Computed values

At the DFT (LDA) level, a sheet of GeBiInTe4 (-0.5% biaxial strain in its plane) (remark: doubtful: the k-points may have missed a band edge, or a crossing of bands) shows an ionization potential (IP) of 5.15 eV.
At the DFT (r2SCAN) level, Cd6Se5Te (P3m1) shows a harmonic average of the effective mass of holes over crystal directions of 0.316 mₑ.
According to SCAN, β-carborundum (-1.5% uniaxial strain along [001]) has a volume per atom of 10.2 Å3/atom. Measurements on unstrained SiC (F-43m) find a volume of 10.35 Å³/atom (diffraction).
At the DFT (r2SCAN) level, Sr2HfZrO6 (I4/m, tetragonal) (+1.6% biaxial strain in the (001) plane, other dimensions held) shows a calculated Eg^dir of 4.376 eV.
At the vdW-DF-C09 level, tetradymite-type Sb2SeTe2 (+0.8% biaxial strain in the (0001) plane) (remark: without LO-TO splitting) shows a maximum zone-center phonon frequency (no LO-TO splitting) of 176 cm^-1. Experimentally, unstrained Sb2SeTe2 (rhombohedral tetradymite-type, R-3m) has a highest zone-centre phonon of 168 cm⁻¹ (300 K, polarised micro-Raman).
According to DFT-PBEsol, LaScBr4Cl2 (Pm) (+1.5% uniaxial strain along [001]) (remark: doubtful: it relaxed to a cell whose proportions differ from the given one's by over 8%) has an average electron effective mass of 1.89 mₑ.
At the LAK level, Ag (Im-3m) shows a volume per atom of 19.5 Å3/atom. In experiments on Ag (Fm-3m), the volume is 17.05 Å³/atom (293 K, diffraction).
At the DFT (r2SCAN) level, Al4ZrC4 (P-3m1, trigonal) (-2% uniaxial strain along [1-100]) shows a volume per atom of 11.7 Å3/atom.
According to hybrid DFT (HSE06), LaAlNb2O8 (Cm, monoclinic) has a calculated Eg^dir of 4.619 eV.
At the PET-OMat-S (machine-learned potential) level, Fe7Co4Ni3 (P4/mmm, tetragonal) (at 4 GPa) shows a volume per atom of 11.0 Å3/atom.
At the SevenNet-0 (machine-learned potential) level, Sc3FeC4 (Immm, orthorhombic) shows a volume per atom of 11.2 Å3/atom. When it is measured, the volume is 11.16 Å³/atom (293 K, diffraction).
According to DFT-PBE, Ga3P2Sb (P3m1, trigonal) has a mass density of 4.576 g/cm3, a mean NN distance of 2.428 Å, a unit-cell parameter a of 4.060 Å, a lattice parameter c of 9.986 Å and a P-site bond length averaged over the 4 nearest neighbours of 2.438 Å.
At the DFT (LDA) level, Pb6SSe3Te2 (Pm, monoclinic) shows a calculated Eg^dir of 0.170 eV.
At the DFT-PBE level, ordered In0.5Ga0.5N (P3m1, trigonal) shows a volume per atom of 13.8 Å3/atom.
According to DFT (LDA), W2Sn2SSe7 (P3m1, trigonal) has a formation energy per atom of -0.28 eV/atom.
According to SevenNet-0 (machine-learned potential), MgCdB4C4 (P2/m) has a formation energy per atom of -0.04 eV/atom.